Compound  Symmetry  System  Functional  Remark  Result  lab value
Cd2ZnSe2Te  P3m1  -  Stillinger-Weber (force field)  -  elastic constant C44 26.56 GPa; Poisson's ratio (Hill average) 0.279; longitudinal speed of sound in a polycrystal 4.004 km/s; transverse speed of sound in a polycrystal 2.216 km/s; elastic Debye temperature 242.2 K  -
BaMoO4  I41/amd  -  PET-MAD-S 1.6 (machine-learned potential)  -  elastic constant C44 13.99 GPa; Poisson's ratio (Hill average) 0.348; longitudinal speed of sound in a polycrystal 4.409 km/s; transverse speed of sound in a polycrystal 2.131 km/s; elastic Debye temperature 267.0 K  BaMoO4 (I41/a): Debye temperature = 295 K (calorimetric, relaxation calorimetry at very low temperatures)
BiCsSe2  R-3m  on the lattice of SmCsSe2  PET-OMat-S (machine-learned potential)  -  elastic constant C44 17.53 GPa; Poisson's ratio (Hill average) 0.295; longitudinal speed of sound in a polycrystal 2.977 km/s; transverse speed of sound in a polycrystal 1.605 km/s; elastic Debye temperature 163.9 K  -
FePtZnCu  I-4m2  -  MACE-MPA-0 (machine-learned potential)  -  elastic constant C44 72.35 GPa; Poisson's ratio (Hill average) 0.358; longitudinal speed of sound in a polycrystal 4.487 km/s; transverse speed of sound in a polycrystal 2.112 km/s; elastic Debye temperature 296.8 K  -
CsScMnCl6  P312  -  PET-OMat-S (machine-learned potential)  -  elastic constant C44 5.34 GPa; Poisson's ratio (Hill average) 0.316; longitudinal speed of sound in a polycrystal 3.104 km/s; transverse speed of sound in a polycrystal 1.609 km/s; elastic Debye temperature 167.1 K  -
TlUF6  R-3  -  SevenNet-0 (machine-learned potential)  -  elastic constant C44 3.09 GPa; Poisson's ratio (Hill average) 0.333; longitudinal speed of sound in a polycrystal 1.839 km/s; transverse speed of sound in a polycrystal 0.921 km/s; elastic Debye temperature 115.5 K  -
Mn5Mo2  I4/mmm  -  PET-OMat-S (machine-learned potential)  -  elastic constant C44 78.44 GPa; Poisson's ratio (Hill average) 0.297; longitudinal speed of sound in a polycrystal 5.127 km/s; transverse speed of sound in a polycrystal 2.753 km/s; elastic Debye temperature 392.4 K  -
SiSn  P6_3mc  -  PET-OMat-S (machine-learned potential)  -  elastic constant C44 30.52 GPa; Poisson's ratio (Hill average) 0.225; Vickers hardness (empirical estimate) 5.275 GPa; longitudinal speed of sound in a polycrystal 4.754 km/s; transverse speed of sound in a polycrystal 2.832 km/s; elastic Debye temperature 307.4 K  -
FePt4AgGa2  P4/mmm  -  MACE-MPA-0 (machine-learned potential)  not the ground state  elastic constant C44 52.47 GPa; Poisson's ratio (Hill average) 0.383; longitudinal speed of sound in a polycrystal 3.904 km/s; transverse speed of sound in a polycrystal 1.703 km/s; elastic Debye temperature 231.1 K  -
Ti5Fe4Au  P4/mmm  -  SevenNet-0 (machine-learned potential)  -  elastic constant C44 17.17 GPa; Poisson's ratio (Hill average) 0.415; longitudinal speed of sound in a polycrystal 4.859 km/s; transverse speed of sound in a polycrystal 1.849 km/s; elastic Debye temperature 259.6 K  -
In3PAsSb  P3m1  -  PET-OMat-S (machine-learned potential)  -  elastic constant C44 18.55 GPa; Poisson's ratio (Hill average) 0.297; Vickers hardness (empirical estimate) 3.157 GPa; longitudinal speed of sound in a polycrystal 3.752 km/s; transverse speed of sound in a polycrystal 2.016 km/s; elastic Debye temperature 213.8 K  -
hexagonal TaB2  -  -  PET-OMat-S (machine-learned potential)  -  elastic constant C44 223.7 GPa; Poisson's ratio (Hill average) 0.221; longitudinal speed of sound in a polycrystal 6.781 km/s; transverse speed of sound in a polycrystal 4.058 km/s; elastic Debye temperature 637.6 K  Debye temperature = 545 K